Benchmark for (NH4)2PO3F·H2O (P21/c)

### Volume
| source | value | notes |
|---|---|---|
| r²SCAN+rVV10 | 8.77 Å³/atom | calculated |
| measured | 9.20 Å³/atom | diffraction |